Calculated properties

| Formula | Symmetry | Case | observed | Theory | Remark | Result |
|---|---|---|---|---|---|---|
| Ba$_{2}$CaMg$_{3}$ | P4/mmm | hafnium at the calcium position, substituted fraction x = 1/4 | - | rMS-RPBEl | - | substitutional energy 1.48 eV |
| CdHg$_{2}$S$_{3}$ | I$\bar{4}$m2 | neutral mercury-on-sulfur antisite (next to 4 Hg), 30 atoms per supercell, pure elements as reference | - | GGA-PBEsol | - | ΔE$_{f}$ 2.27 eV |
| FeIr$_{2}$NiTa$_{2}$Zn$_{2}$ | P$\bar{4}$m2 | copper at the zinc position, substituted fraction x = 1/8 | - | GGA-PBEsol | - | unit-cell edge length a 3.987 Å; c 6.881 Å; average distance from the dopant site to its 12 nearest neighbors 2.683 Å; lattice volume change on a per-atom basis -0.353 % |
| Co$_{2}$Fe$_{6}$N(101) surface | I4/mmm | t$_{film}$ = 16.5 Å | - | HSE | - | average DOS within approximately ±0.2 eV of the Fermi level 0.157 states/eV per atom; spin polarisation near the Fermi level 22.67 %; maximum spin magnetic moment on a single atom 3.211 μ_B |
| InTi$_{3}$ | - | (001)-oriented film, ~10 Å slab cut parallel to {10-10} of the hexagonal parent structure, with Al occupying the outermost In sites | - | MS1 | - | average DOS within approximately ±0.2 eV of the Fermi level 1.035 states/eV per atom |
| BaCoO$_{6}$PbU | F$\bar{4}$3m | - | - | GGA-PBEsol | doubtful: the cell and its end members may not have kept one structure | E$_{mix}$ (ref. Ba$_{2}$UCoO$_{6}$ and Pb$_{2}$UCoO$_{6}$, both Fm$\bar{3}$m) 0.342 meV atom⁻¹ |
| Ag$_{2}$SiSnTe$_{4}$ | Fmm2 | neutral vacancy on the tellurium sublattice (site 1 of 2), 32 atoms per supercell, pure elements as reference | - | GGA-PBEsol | - | ΔE$_{f}$ 0.94 eV |
| Co$_{5}$Ga | C2/m | - | - | PBEsol+SOC | - | magnetization M 1.19 μ_B/atom |
| Pt12InSn3 | P4/mmm | Pd substituting for Pt (site 1 of 5), 1 in 24 | - | GGA-PBEsol | - | substitutional energy -0.15 eV |
| orthorhombic GeSe | - | platinum at the germanium position, with 12.5% platinum | undoped GeSe (Pnma): band gap = 1.13 eV (single crystal, room-temperature absorption) | HSE | - | calculated maximum gap around the Fermi energy 0.974 eV; calculated highest occupied to lowest unoccupied eigenvalue gap 0.974 eV |
| CGa$_{2}$Mo$_{2}$ | P6$_{3}$/mmc | palladium at the molybdenum position, substituted fraction x = 1/16 | - | GGA-PBEsol | - | average DOS within approximately ±0.4 eV of the Fermi level 0.381 states/eV per atom |
| BiP$_{2}$Te$_{3}$Y$_{6}$ | P$\bar{1}$ | gadolinium at the yttrium position (next to 1 Bi, 2 P and 3 Te), substituted fraction x = 1/18 | - | MACE-MPA-0 (machine-learned potential) | - | substitutional energy -0.07 eV |
| L11 CuPt | - | bismuth at the copper position, substituted fraction x = 1/16 | - | HSE | - | substitutional energy 0.57 eV |
| Ba$_{4}$Bi$_{2}$S | C2/m | - | - | PET-OMat-S+D3(BJ) (machine-learned potential) | - | volume 40.2 Å³/atom |
| YPd2Si | P63/mmc | - | - | r²SCAN | - | unit-cell edge length a 4.265 Å; c 9.141 Å |
| RbKCdSn | Amm2 | - | - | PET-OMat-S (machine-learned potential) | - | formation energy -0.22 eV per atom |
| O$_{3}$SrZr | Pnma | silver at the zirconium position, substituted fraction x = 1/8 | - | r²SCAN | doubtful | net spin magnetic moment per cell 0.111 μ_B; maximum spin magnetic moment on a single atom 0.043 μ_B |
| RbAu2PSe4 | I222 | (100) surface, 12.8 Å film | - | PBEsol+D3(BJ) | - | IP 4.67 eV |
| MgPd$_{3}$Sc$_{2}$ | P$\bar{3}$m1 | - | - | r²SCAN | - | calculated bandgap 0.00 eV |
| GeSc2Te4 | R3m | - | - | r²SCAN+rVV10 | - | formation energy -0.99 eV per atom |
| Y2MnAsO8 | I-4m2 | (100) surface, 3.5 Å film | - | r²SCAN | - | magnetization M 0.17 μ_B/atom |
| GaS | R$\bar{3}$m | palladium at the sulfur position, substituted fraction x = 1/14 | - | r²SCAN+rVV10 | - | substitutional energy 2.15 eV |
| Pb$_{3}$S$_{2}$Se$_{3}$Sn$_{2}$ | R3m | tellurium at the sulfur position (next to 6 Pb), substituted fraction x = 1/8 | - | GGA-PBEsol | - | substitutional energy 0.64 eV |
| GaNi$_{3}$ | Pm$\bar{3}$m | - | - | SCAN+rVV10 | - | average DOS within approximately ±0.4 eV of the Fermi level 0.621 states/eV per atom; spin polarisation near the Fermi level -49.05 %; maximum spin magnetic moment on a single atom 0.360 μ_B |
| BrClHNa(010) surface | Cm | t$_{film}$ = 8.8 Å | - | GW (G0W0@r²SCAN) | doubtful | calculated bandgap 8.23 eV |
| Al5NAs3Sb | P1 | - | - | vdW-DF3-opt1 | - | calculated highest occupied to lowest unoccupied eigenvalue gap 0.000 eV |
| BaGaO$_{8}$P$_{2}$ | P$\bar{3}$ | germanium at the phosphorus position, substituted fraction x = 1/6 | - | GGA-PBEsol | - | substitutional energy 5.63 eV |
| MoAl | Fd-3m | (001) surface, 9.3 Å film | - | DFT-LDA | doubtful: it includes the strain energy of another functional's geometry | γ$_{surf}$ 2.57 J/m2 |
| CoRu$_{3}$Sc$_{2}$ | R$\bar{3}$m | neutral scandium-on-ruthenium antisite, 24 atoms per supercell, pure elements as reference | - | MACE-MPA-0 (machine-learned potential) | - | ΔE$_{f}$ 0.39 eV |
| Te$_{5}$V | Cmcm | 2D slab, 2-layer slab | - | r²SCAN+D3(BJ) | - | average DOS within approximately ±0.2 eV of the Fermi level 0.159 states/eV per atom; maximum spin magnetic moment on a single atom 1.611 μ_B |
| CoU | I2$_{1}$3 | nickel at the cobalt position, substituted fraction x = 1/16 | - | r²SCAN+rVV10 | - | substitutional energy -0.02 eV |
| CoIn$_{5}$La | P4/mmm | iron at the cobalt position, substituted fraction x = 1/4 | - | r²SCAN | doubtful | unit-cell edge length a 4.666 Å; c 7.649 Å; average distance from the dopant site to its 8 nearest neighbors 2.770 Å; lattice volume change on a per-atom basis 1.525 % |